DFT results

At the r2SCAN+rVV10 level, Mg2BN2Br (C2/c) shows a total magnetic moment per atom of 0.0 Bohr magnetons per atom.
According to r2SCAN+rVV10, GaCd₂AgTe₂S₂ (Cm, No. 8) has a shear modulus of 10 GPa and a Young's modulus of 28 GPa.
According to DFT (r2SCAN), arsenic dissolved at low concentration in Nb₁₅C₈As (Cm, No. 8) (remark: with the As on C) has a dopant solution energy of 1.33 eV, a dopant solution energy at the solubility limit of 3.25 eV, a solute misfit volume ΔV of 12.3 Å3 and a vacancy–solute binding energy Eb of 0.31 eV.
According to hybrid DFT (HSE06), AlLaBaO₄ (P2₁2₁2₁, No. 19) has a calculated min. direct gap of 6.07 eV and a calculated band gap including spin-orbit coupling of 6.06 eV.
At the DFT (r2SCAN) level, V₃Mn₂O₈ (C2/m, No. 12) shows a mass density of 4.68 g cm⁻³, a formation energy with respect to competing phases of 37 meV atom⁻¹ and a cohesion energy of 5.75 eV per atom.
According to DFT (r2SCAN), double perovskite ScAgCs₂Br₆ has a mh* along the heaviest direction of 0.88 m₀, a separation ΔE between the top valence band and the next lower band at the hole band edge of 0.00 eV, a minimum splitting between the top two valence bands near the VBM of 0.00 eV and an energy separation between the VBM and the opposite-spin valence band edge of 0.00 eV.
According to DFT (r2SCAN), the (001) surface of MnFe3 (P4/mmm) has an E_surf of 1.8 J/m^2.
At the DFT (r2SCAN) level, PtBa₂O₃ (Immm, No. 71) shows a shear modulus of 50 GPa and a Young's modulus of 128 GPa.
According to r2SCAN+rVV10, RhZrLa (I4/mmm, No. 139) has a mass density of 7.60 g cm⁻³, a formation energy with respect to competing phases of 105 meV atom⁻¹, a cohesion energy of 5.85 eV per atom and a density of states at the Fermi energy of 0.82 per eV per atom.
At the r2SCAN+rVV10 level, Mg4TeSe3 (R3m) shows a shear modulus of 16 GPa and a Young's modulus of 43 GPa.
According to DFT (r2SCAN), VTa₈Zr₇C₁₆ (P-1, No. 2) has a shear modulus of 205 GPa and a Young's modulus of 494 GPa.
According to r2SCAN+U, WAlO₄ (C2/m, No. 12) has a cell volume per atom of 10 Å³/atom. When it is measured, the volume is 9.78 Å³/atom (diffraction).
At the DFT (r2SCAN) level, TiZr₁₅Y₁₆O₅₆ (R-3m, No. 166) shows a cell volume per atom of 13 Å³/atom.
According to DFT (r2SCAN), half-Heusler hafnium nickel stannide has a calculated bandgap of 0.5 eV. Experiment gives it a band gap of 0.49 eV (roughly, above 200 K, from the activation of conduction, on a single crystal).
According to DFT (r2SCAN), Y₅PbTe₄ (I4/m, No. 87) has a bulk modulus of 63 GPa.
At the r2SCANh level, Ga₈BeZn₁₂Cd₃Ag₈S₃₂ (P1, No. 1) shows a calculated bandgap of 2.8 eV.
According to DFT (r2SCAN), SmKO₂ (R-3m, No. 166) has a bulk modulus of 83 GPa.
At the DFT (r2SCAN) level, Cu₂Tl₃Br₆ (I4/mmm, No. 139) shows a cell volume per atom of 30 Å³/atom.
At the DFT (r2SCAN) level, HfY₄N₅ (I4, No. 79) shows a total magnetic moment per atom of 0.0 Bohr magnetons per atom.
At the r2SCANh level, the point defect v_N× in Zr₂SiN (P6₃/mmc, No. 194) shows a vacancy-induced change in total magnetic moment of 0.00 μB.
According to r2SCAN+rVV10, InMg₂AgSe₄ (Cm, No. 8) has a mass density of 4.56 g cm⁻³, a formation energy with respect to competing phases of 36 meV atom⁻¹ and a cohesion energy of 3.48 eV per atom.
At the B3LYP level, CdHg₈Mg₇O₁₆ (C2/m, No. 12) shows a calculated band gap including spin-orbit coupling of 3.56 eV, a mass density of 7.80 g cm⁻³ and a formation energy with respect to competing phases of 17 meV atom⁻¹.
At the RPBE level, the (001) Mo₅Nb surface (Cmmm, No. 65) shows a RPBE molecular adsorption energy of N₂ of -1.30 eV.
According to the study of a defect (r2SCAN+rVV10, against HSE06's band edges), interstitial As in Cd5TeSe4 (P3m1) has an E_f(defect) at EF = (EV + EC)/2 for the most favorable chemical potentials of 2.13 eV and a ΔEf of the interstitial (EF at mid-gap, μ of the pure element) of 2.13 eV.